We ran SevenNet-l3i5 (machine-learned potential) on CuO2 (No. 227) (-2% isotropic strain within the (001) plane) and found that its volume is 11.5 Å³/atom. In experiments on unstrained CuO2 (Fmmm), the volume is 18.93 Å³/atom (diffraction).